Calculated properties

DFT (r2SCAN) run on In₂Sn₅ in Immm, no. 71, (100) facet, 8.5 Å thick film finished: surface energy = 0.28 J/m²
hybrid DFT (HSE06) run on Rb2ScInBr6 in R-3, neutral In interstitial, 30-atom cell, from the pure elements finished: E_f = 1.88 eV
DFT (r2SCAN) run on LaYO₂Te in I4mm, no. 107 finished: V/N = 20.8 Å3/atom
DFT (r2SCAN) run on LaPd4Zn8 in C2/m finished: near-Fermi-level density of states (DOS, window half-width ≈ 0.4 eV) = 0.444 states/eV per atom
OFR2 run on L12 TiRh₃, Y_{Rh}, 1/24 substitution (remark: doubtful: it includes the strain energy of another functional's geometry) finished: substitutional energy = 1.14 eV
hybrid DFT (HSE06) run on Pd14AuBi in P4/mmm, neutral Pd vacancy (site 2 of 5), 32-atom cell finished: near-Fermi-level density of states (DOS, window half-width ≈ 0.4 eV) = 0.894 states/eV per atom
DFT-PBEsol run on CuCd2InSe4 in Cm, (010) surface, 10.5 Å film finished: calculated VBM–CBM gap = 0.48 eV [lab value: bulk CuCd2InSe4 (alloy, F-43m): band gap = 1.05 eV]
DFT-PBEsol run on Ti₃GaC in C2/m, no. 12 finished: bulk modulus B = 148 GPa
DFT-PBEsol run on Rb₃LaCl₆ in R-3, no. 148, neutral V_{Rb} (site 2 of 2), 30 atoms per supercell finished: average outward movement of the atoms coordinating the defect site = 0.577 Å, greatest distance moved by any host atom = 1.532 Å
MS-PBEl run on Ti3SiN2 in P63/mmc finished: near-Fermi-level density of states (DOS, window half-width ≈ 0.4 eV) = 0.374 states/eV per atom
DFT (r2SCAN) run on Nb₂FeGa₃ in P6₃/mmc, no. 194 finished: magnetic moment = 0.37 Bohr magnetons per atom
optB88-vdW run on Ta₈Pt in I4/mmm, no. 139, (100) facet, 9.6 Å thick film (remark: doubtful: it includes the strain energy of another functional's geometry) finished: surface energy = 3.30 J/m²
DFT (r2SCAN) run on HfCu₈In₃ in P3m1, no. 156 finished: near-Fermi-level density of states (DOS, window half-width ≈ 0.4 eV) = 0.312 states/eV per atom
hybrid DFT (HSE06) run on V2MoO6 in P42/mnm, (001) surface, 16.5 Å film finished: magnetic moment = 0.44 Bohr magnetons per atom
HSE03 run on CaMg₅La₄ in P4/mmm, no. 123, (110) facet, 11.1 Å thick film finished: work function = 3.08 eV
r²SCAN+D3(BJ)-ATM run on WPO₅ in C2/c, no. 15, N_{O} (site 1 of 3), 1/20 substitution finished: near-Fermi-level density of states (DOS, window half-width ≈ 0.4 eV) = 0.381 states/eV per atom
rev-vdW-DF2 run on NbCrGaC in P6₃mc, no. 186, Se_{C}, 1/8 substitution finished: near-Fermi-level density of states (DOS, window half-width ≈ 0.4 eV) = 0.716 states/eV per atom
hybrid DFT (HSE06) run on Ti₂NbCN₂ in I4mm, no. 107, (100) facet, 4.6 Å thick film finished: calculated VBM–CBM gap = 0.00 eV
MACE-MPA-0 (machine-learned potential) run on Ac₂Cu₂O₅ in C2/m, no. 12, (100) facet, 12.7 Å thick film finished: surface energy = 0.53 J/m²
DFT (r2SCAN) run on ordered MoAs₀.₂₅P₀.₇₅ in Pm, no. 6 finished: volumetric mass density = 7.651 g/cm3, mean nearest-neighbor separation = 2.467 Å, unit-cell parameter a = 5.801 Å, b-axis length = 3.283 Å, lattice parameter c = 6.286 Å, angle β between the conventional lattice vectors a and c = 90.19 degrees
hybrid DFT (HSE06) run on In₇As₂Sb₅ in P1, no. 1, S_{As} (site 2 of 2), 1/4 substitution (remark: doubtful) finished: substitutional energy = 0.19 eV
HISS run on MgHf4In5 in P4/mmm, (101) surface, 9.2 Å film finished: calculated VBM–CBM gap = 0.00 eV
rev-vdW-DF2 run on Hf₂TaSe₄Te₂ in P3m1, no. 156, As_{Te} (next to 3 Hf), 1/8 substitution finished: near-Fermi-level density of states (DOS, window half-width ≈ 0.4 eV) = 0.343 states/eV per atom
DFT (r2SCAN) run on β-TaNO, (100) facet, 4.9 Å thick film finished: ionization potential = 6.88 eV